DFT results

Task: estimate the rev-vdW-DF2 result for Sr₂ZrSnO₆ (strontium zirconium tin oxide) (#87).
Answer: mean electron effective mass 0.52 electron masses

Task: estimate the HSE06@PBE result for Ge1 N4 Si2 (#6) ((001) biaxial strain, ε = -1.5%).
Answer: computed band gap 5.39 eV

Q: What does PET-OMat-S (machine-learned potential) give for intermetallic Pt₃Cd₄ (#12)?
A: The shear modulus (Hill average) is 20.16 GPa and the Young's modulus (Hill average) is 55.66 GPa.

Task: estimate the PET-OMat-S (machine-learned potential) result for Ru3Rh (Pm-3m).
Answer: formation energy 0.08 eV per atom

Task: estimate the r2SCAN+D3(BJ) result for ZnSnO2 (P4mm) (remark: doubtful: it includes the strain energy of another functional's geometry).
Answer: formation energy -1.24 eV per atom

Q: What does WC give for Al1 As2 Ga2 In1 N2 (#156)?
A: The density of states within about 0.2 eV of the Fermi level is 0.199 states/eV per atom.

Task: estimate the vdW-DF2 result for B2 NiSi (Pm-3m).
Answer: volume 12.4 Å³ per atom
As measured, NiSi (Pnma) has a volume of 12.09 Å³/atom (diffraction).

Task: estimate the WC result for Cs₂HgInBr₆ (cesium mercury indium bromide) (#123).
Answer: computed band gap 0.00 eV

Task: estimate the EAM (force field) result for intermetallic FeCoNi₂ (#216).
Answer: volume 11.3 Å³ per atom

Task: estimate the PBEsol+D3(BJ) result for Cd1 I1 Mg1 P1 (#156) ((0001) biaxial strain, ε = +0.5%).
Answer: lowest optical phonon at the zone centre (negative if imaginary) 28.65 cm⁻¹

Task: estimate the DFT-PBEsol result for intermetallic Ag₅NiSn₂ (#25).
Answer: density of states within about 0.2 eV of the Fermi level 0.364 states/eV per atom

Q: What does vdW-DF-cx give for LiCrTe₂ (lithium chromium telluride) (#164)?
A: The volume is 22.5 Å³ per atom.

Task: estimate the TPSS result for Ge2 Pd3 Si2 Zr1 (#6).
Answer: density of states within about 0.2 eV of the Fermi level 0.505 states/eV per atom

Q: What does PET-OMAD-S (machine-learned potential) give for B2 O7 Pb1 Sc2 (#155) (+2% uniaxial deformation along [0001])?
A: The energy relative to the unstrained cell is 1.293 meV/atom and the uniaxial stress, positive in tension is 1.247 GPa.

Q: What does rev-vdW-DF2 give for Au1 Fe1 O1 S1 (#160) ((0001) biaxial strain, ε = +1.2%)?
A: The net magnetic moment is 0.50 μB per atom.

Task: estimate the MACE-MPA-0+D3(BJ) (machine-learned potential) result for Al3P2As (I-4m2) (on the lattice of Ga3P2As).
Answer: elastic constant C44 58.71 GPa, Poisson's ratio (Hill average) 0.311, longitudinal speed of sound in a polycrystal 7.278 km/s, transverse speed of sound in a polycrystal 3.808 km/s and elastic Debye temperature 459.0 K

Task: estimate the DFT-PBE result for C2 Si1 Ti1 (#186) ((0001) biaxial strain, ε = -1%) (remark: without LO-TO splitting).
Answer: highest zone-center phonon frequency 788 cm⁻¹

Q: What does MACE-MPA-0 (machine-learned potential) give for CaZnPt₃O₈ (calcium zinc platinum oxide) (#160)?
A: The volume is 12.9 Å³ per atom.

Task: estimate the PET-OMat-S (machine-learned potential) result for intermetallic Ag₂CuSn (#11) ((001) biaxial strain, ε = +1.2%).
Answer: volume 17.9 Å³ per atom

Q: What does DFT-PBEsol give for ordered W₀.₅Mo₀.₅Pt (#6) (+4.5% uniaxial deformation along [001])?
A: The density of states within about 0.2 eV of the Fermi level is 0.758 states/eV per atom, the energy relative to the unstrained cell is 25.99 meV/atom and the uniaxial stress, positive in tension is 10.80 GPa.

Q: What does revPBE give for ordered Hf₀.₂₅Zr₀.₇₅N (#164)?
A: The density of states within about 0.4 eV of the Fermi level is 0.260 states/eV per atom.

Q: What does DFT-PBE give for CoPdNi2 (Pmm2) (+2.4% biaxial strain in the (010) plane)?
A: The net magnetic moment is 0.88 μB per atom.

Task: estimate the DFT-PBEsol result for ordered Sn₀.₁Si₀.₄Ge₀.₅ (#44) (+2% (001) biaxial strain, out-of-plane dimension fixed) (remark: doubtful: the gap is so narrow that the bands may be inverted).
Answer: mean electron effective mass 0.26 electron masses

Q: What does DFT (LDA) give for B4 N3 Sb1 (#44) (remark: doubtful: it includes the strain energy of another functional's geometry)?
A: The formation energy is 0.01 eV per atom.

Task: estimate the PBE+D3(BJ) result for 1T-SnSSe ((0001) biaxial strain, ε = -1.5%).
Answer: mean electron effective mass 0.32 electron masses

Task: estimate the DFT (LDA) result for Ge2 Pt6 Si1 (#189).
Answer: lowest optical phonon at the zone centre (negative if imaginary) 53.95 cm⁻¹

Q: What does PBE+D3(BJ) give for S2 Se2 Sn1 Ti1 (#187) (at p = 6 GPa)?
A: The volume is 19.3 Å³ per atom.

Task: estimate the DFT-PBE result for CdMgW₂O₈ (cadmium magnesium tungsten oxide) (#3).
Answer: density 7.161 g/cm³, mean distance to the nearest neighbour 1.911 Å, lattice constant a 4.906 Å, lattice constant b 5.892 Å, lattice constant c 5.073 Å and β of the conventional cell 91.15 °

Task: estimate the PET-MAD-S 1.6+D3(BJ) (machine-learned potential) result for ordered In₀.₅Sc₀.₅N (#12).
Answer: lowest optical phonon at the zone centre (negative if imaginary) 133.8 cm⁻¹

Q: What does DFT-PBE give for L12 ZrIr₃ (#221)?
A: The volume is 15.7 Å³ per atom.
Experimentally, it has a volume of 15.29 Å³/atom (diffraction).

Task: estimate the DFT-r2SCAN result for intermetallic BaAl₄ (#139) ((001) biaxial strain, ε = +4.5%).
Answer: density of states within about 0.2 eV of the Fermi level 0.303 states/eV per atom, energy relative to the unstrained cell 27.56 meV/atom and mean in-plane stress, positive in tension 3.763 GPa

Q: What does RPBE give for NaCrO2 (C2/m)?
A: The hole mass (harmonic mean over directions) is 2.372 m_e and the largest spin moment on one atom is 2.623 μB.